At the r2SCAN+rVV10 level, NbTe4 (P4/mcc) shows a V/N of 29.4 Å³ per atom. As measured, it has a volume of 28.88 Å³/atom (diffraction).

At the HSE06 level, a substitutional F impurity at the O site in V2O3(SeO3)2 (P2_1/c) (4e site (0.06, 0.54, 0.84)) (remark: further charges may be stable) shows a (+/0) donor level above the valence band of 2.41 eV and a (+/0) donor level below the conduction band of 0.89 eV.

At the HSE06 level, the (311) surface plane of double perovskite Sr2AlTaO6 (terminated by a half layer of Ta over SrO3, from the bulk band edges) shows an electron affinity χ of 1.36 eV.

According to HSE06, Ag on the In site in Ag2InAlSe4 (I-4) has a (0/-) acceptor level above the valence band of 0.51 eV, a (0/-) acceptor level below the conduction band of 1.09 eV, a (-/2-) double acceptor level above the valence band of 1.03 eV and a (-/2-) double acceptor level below the conduction band of 0.58 eV.

At the r2SCAN+U level, the (001) surface of Co2P2O7 (P-1) (ending in 2 O over Co, from the bulk band edges) shows an electron affinity χ of 3.71 eV.

At the HSE06 level, a substitutional F impurity at the Se site in ordered Cd0.25Zn0.75Se (P-4m2) (on the 2g position, fractional coordinates 0, 0.5, 0.14) shows a (+/-) transition level above the valence band of 1.56 eV and a (+/-) transition level below the conduction band of 0.54 eV.

At the r2SCAN level, the (010) surface plane of La4Au3Ge (Pmm2) (terminated by La2Au2 over La2AuGe) shows a work function of 2.94 eV.

According to r2SCAN, the (Ca_Ta + Ta_Ca) defect complex in Ca4Ta2O9 (P-3c1) (charge: 0) has a total energy change on exchanging the positions of two nearby atoms of 1.86 eV.

At the HSE06 level, Mo on W's site next to a vacancy of S in 2H-WS2 (P63/mmc) shows a (0/-) acceptor level above the valence band of 0.87 eV and a (0/-) acceptor level below the conduction band of 0.64 eV.

According to r2SCAN, the (100) surface plane of cubic Laves phase LaRu2 (terminated by 2 Ru over La and, on the other side, terminated by La over 2 Ru) has a surface energy γ̄ (mean of top and bottom surfaces) of 1.55 J/m2 and an average isotropic surface stress (positive = tensile) of 2.1 N/m.

According to r2SCAN with HSE06 band edges, a missing O atom in CaGe4O9 (C2) (4c position, (x, y, z) = (0.22, 0.67, 0.4), growth chemical potentials minimizing the defect's E_form) (remark: further charges may be stable) has a formation energy in the +2 charge state with the Fermi level at the valence band maximum of -5.20 eV, a formation energy in the +1 charge state with the Fermi level at the valence band maximum of -1.56 eV and a formation energy in the 0 charge state with the Fermi level at the valence band maximum of 0.89 eV.

At the r2SCAN level, the (11-20) surface plane of 6H-SiC (P6_3mc) (terminated by SiC over SiC) shows a height of occupied surface states above the valence-band maximum (VBM) of 0.42 eV, a bulk CBM minus lowest unoccupied surface-state energy of 0.85 eV and a mean of the two principal surface stresses (tension positive) of -1.2 N/m.

At the r2SCAN with HSE06 band edges level, a Li interstitial defect in Cs(NH3)NH2 (Pnma) (in equilibrium with the host's decomposition products) shows a midgap formation energy of 0.36 eV.

At the r2SCAN+rVV10 with HSE06 band edges level, a substitutional F impurity at the S site in HgCd2S3 (Cmc2_1) (4a site, fractional coordinates 0, 0.17, 0.62, growth limit where the defect forms most readily) shows a formation energy in the +1 charge state with the Fermi level at the valence band maximum of -0.18 eV and a formation energy in the -1 charge state with the Fermi level at the valence band maximum of 2.59 eV.

At the HSE06 level, CuP2Se (Pbca) shows a theoretical band gap of the monolayer of 1.93 eV.

At the r2SCAN level, Zr7O8N4 (P-1) shows a closest Zr–N contact distance of 2.06 Å and a closest Zr–O contact distance of 2.07 Å.

At the r2SCAN with HSE06 band edges level, V on Cu's site in Cu2AlBSe4 (I-4) (site 2a at 0 0 0, in the growth that favours it most) shows a midgap formation energy of 3.67 eV.

At the r2SCAN level, the (001) surface plane of Mn2FeAl3 (P4/mmm) (terminated by Mn over Al and Mn) shows a work function of 3.73 eV.

According to r2SCAN+U, the (0001) surface of CaMn(CO3)2 (R-3) (ending in half a plane of Mn over CO3) has a height of occupied surface states above the valence-band maximum (VBM) of 0.29 eV, a bulk CBM minus lowest unoccupied surface-state energy of 1.04 eV and a mean of the two principal surface stresses (tension positive) of -1.3 N/m.

According to r2SCAN+rVV10, a neutral Bi vacancy in BiSb7Te12 (C2/m) (Bi-rich) has an unrelaxed defect formation energy of 1.54 eV.

At the HSE06 level, a missing Cu atom in Cu2HgSiSe3S (Cm) shows a (0/-) acceptor level above the valence band of 0.05 eV and a (0/-) acceptor level below the conduction band of 1.03 eV.

At the HSE06 level, P migration by the interstitial mechanism in Ga2O3 (β-phase, charge +3) (remark: this method missed its lab check) shows a ΔE_m ([0 1 0] direction) of 2.11 eV.

At the r2SCAN level, the (001) surface of La2ZnTiO6 (P21/c) (ending in half a plane of La2O2 over 2 O, ZnTi, 2 O, La2O2 and 2 O) shows a bulk CBM minus lowest unoccupied surface-state energy of 0.23 eV and a mean of the two principal surface stresses (tension positive) of 0.5 N/m.

At the r2SCAN level, the (10-10) surface plane of YScO3 (P6_3cm) (terminated by O over YScO, O and YScO3) shows a theoretical surface electronic gap of 3.46 eV.

According to r2SCAN with HSE06 band edges, a substitutional C impurity at the As site in AgAl3As2Se2 (P-4m2) has a (0/-) acceptor level above the valence band of 0.14 eV and a (0/-) acceptor level below the conduction band of 1.92 eV.

According to HSE06, a W–H defect pair (W_Hf–H_i) in monoclinic HfO2 (P2_1/c) (remark: some electrons of W_Hf–H_i(-2) may be the host's own) has a (-/2-) double acceptor level above the valence band of 5.00 eV and a (-/2-) double acceptor level below the conduction band of 0.68 eV.

At the r2SCAN level, the dilute limit of P doping in hexagonal Pd2Si (remark: it replaces Si) shows a solution energy E_sol at solute saturation of -0.02 eV and a ΔV of 0.6 Å³ per solute atom.

According to r2SCAN, the (101) surface plane of Rh2MnSb (I4/mmm) (terminated by a half layer of Mn over Rh) has an outward displacement of the outermost Mn atoms relative to the slab centre of -0.13 Å.

At the HSE06 level, the (01-1) surface of Sb8Se3S9 (P-1) (ending in 2 S over Se, from the bulk band edges) shows a VBM depth below vacuum of 6.22 eV.

At the r2SCAN level, a Sc–Sc defect pair (Sc_Zr–Sc_Zr) in monoclinic ZrO2 (P2_1/c) shows a ΔE relative to the closest pair (lowest found, q = -2, d = 4.56 Å) of -0.03 eV.

According to r2SCAN, the (10-10) surface plane of ScRuSi (P-62m) (terminated by Sc over Si) has an outward displacement of the outermost Sc atoms relative to the slab centre of -0.10 Å.

At the r2SCAN level, the (110) surface plane of wurtzite-stannite Cu2CdSiS4 (terminated by CdS over CuS, from the bulk band edges) shows a VBM depth below vacuum of 4.96 eV.